Calculated properties

According to DFT-LDA, LiS (lithium disulfide) [No. 187] has a mean atomic volume of 16 Å^3/atom. In experiments on PbTe (Fm-3m), the volume is 33.73 Å³/atom (diffraction). According to PET-OMat-S (machine-learned potential), altaite (lead telluride) has a mean atomic volume of 35 Å^3/atom. At the GGA-PBEsol level, Se3 Sn1 Te2 Zn4 [No. 8] shows a mean atomic volume of 26 Å^3/atom. At the r²SCAN level, TiHfNbIr [F-43m] shows a mean atomic volume of 17 Å^3/atom. At the r2SCAN+rVV10 level, ScZn3InO6 [R3m] shows a mean atomic volume of 12 Å^3/atom. At the r2SCAN+rVV10 level, As8 Ga9 N1 [No. 157] shows a mean atomic volume of 21 Å^3/atom. At the MS0 level, Cs2 I3 K1 [No. 164] shows a mean atomic volume of 55 Å^3/atom. According to PET-MAD-S 1.6 (machine-learned potential), Ca1 In3 Sc2 [No. 123] has a mean atomic volume of 24 Å^3/atom. At the GGA-PBEsol level, Ge1 Ti1 W1 [No. 107] shows a mean atomic volume of 15 Å^3/atom. At the SG4 level, Ni4Al [I4/m] shows a mean atomic volume of 11 Å^3/atom. At the r²SCAN level, Ca1 Cd1 Mg2 O4 [No. 65] shows a mean atomic volume of 12 Å^3/atom. At the r²SCAN level, BaCu2VS4 [I222] shows a mean atomic volume of 23 Å^3/atom. According to LDA+U, La2Hf2O7 (lanthanum hafnate) [No. 12] has a mean atomic volume of 17 Å^3/atom. At the r2SCAN+rVV10 level, MnCr2SnO6 [R3] shows a mean atomic volume of 11 Å^3/atom. At the GGA-PBEsol level, As1 B3 P1 Sb1 [No. 8] (uniaxially strained by -1.6% along [100]) shows a mean atomic volume of 14 Å^3/atom. At the rSCAN level, Al1 As1 In1 P1 [No. 25] ((001)-plane biaxial strain: +1%) shows a mean atomic volume of 24 Å^3/atom. At the r2SCAN+SOC level, Ru6 Ta1 W1 [No. 123] shows a mean atomic volume of 14 Å^3/atom. At the r2SCAN+SOC level, Ag2 Al1 Ga5 [No. 139] shows a mean atomic volume of 17 Å^3/atom. According to GGA-PBEsol, Cd4 Cu1 Rh1 [No. 97] has a mean atomic volume of 18 Å^3/atom. At the r²SCAN level, Ge1 Si1 Sn1 [No. 8] shows a mean atomic volume of 25 Å^3/atom. At the PET-OMAD-S (machine-learned potential) level, TiRhBi [F-43m] shows a mean atomic volume of 20 Å^3/atom. At the GGA-PBEsol level, BaSr7Pb16 [Pm] shows a mean atomic volume of 33 Å^3/atom. As measured, unstrained V3Pt (Pm-3n) has a volume of 13.95 Å³/atom (diffraction). According to r²SCAN, A15 V3Pt [Pm-3n] (+2.4% biaxial strain in the (001) plane) has a mean atomic volume of 14 Å^3/atom. According to BEEF-vdW, Ge2 Si3 [No. 166] has a mean atomic volume of 22 Å^3/atom. When unstrained Ga1 In1 O3 (P63/mmc) is measured, the volume is 11.42 Å³/atom (diffraction). At the r²SCAN level, Ga1 In1 O3 [No. 161] ((0001)-plane biaxial strain: +1.5%) shows a mean atomic volume of 11 Å^3/atom. At the MS1 level, Ag1 F4 Mg1 [No. 14] shows a mean atomic volume of 13 Å^3/atom. At the r²SCAN level, Co1 Ni4 Pd1 [No. 156] shows a mean atomic volume of 11 Å^3/atom. In experiments on unstrained HgTe (F-43m), the volume is 33.85 Å³/atom (diffraction). At the r²SCAN level, HgTe (mercury telluride) [No. 136] ((001)-plane biaxial strain: +1%) shows a mean atomic volume of 38 Å^3/atom. According to DFT-LDA, Re3 S5 Se1 [No. 156] (remark: doubtful: it relaxed to a cell whose proportions differ from the given one's by over 8%) has a mean atomic volume of 17 Å^3/atom. At the HSE12s level, Pt7 Sn1 [No. 225] shows a mean atomic volume of 16 Å^3/atom. According to DFT-LDA, Na1 Rh1 Se2 [No. 166] has a mean atomic volume of 19 Å^3/atom. As measured, O8 Ta2 Zn3 (C2/c) has a volume of 12.26 Å³/atom (diffraction). According to PET-OMAD-S (machine-learned potential), O8 Ta2 Zn3 [No. 64] has a mean atomic volume of 12 Å^3/atom.